DFT results

compound; space group; case; method; mean atomic volume [Å^3/atom]; measured
BiIn3O6; R3; (0001) biaxial strain, ε = -1%; MACE-MPA-0 (machine-learned potential); 14; -
Zr2CN; P4/mmm; -3% uniaxial strain parallel to [001]; GGA-PBE; 12; -
InAlAsBi; R3m; -; GGA-PBE; 31; -
BaAu2ZrSe4; Imm2; -; MACE-MPA-0 (machine-learned potential); 32; -
HfWCN; P3m1; -; rev-vdW-DF2; 11; -
Pb5SSe4; Immm; -; r²SCAN; 29; -
tantalum diselenide (TaSe2); P6_3/mmc; -; vdW-DF-C09; 22; volume = 21.58 Å³/atom (diffraction)
α-magnesium bismuthide; P-3m1; -; r²SCAN; 28; -
NaLaSn2O6; I-42m; -; r²SCAN; 13; -
MgZnO2; Cm; ordered, space group Cm, 56% unlike pairs; MACE-MPA-0 (machine-learned potential); 12; -
Ta2Nb2CN3; C2/m; -; GGA-PBE; 11; -
Hf3TiAl2C2; P3m1; -1.5% biaxial strain in the (10-10) plane; r²SCAN; 15; -
ZrNb2N3; C2/m; -; GGA-PBE; 11; -
HfZrC2; R-3m; (0001) biaxial strain, ε = -2.4%; GGA-PBEsol; 12; -
ZrSi5N8; Pm; -; GGA-PBE; 12; -
InAl3O6; R3; -; GGA-PBEsol; 9; -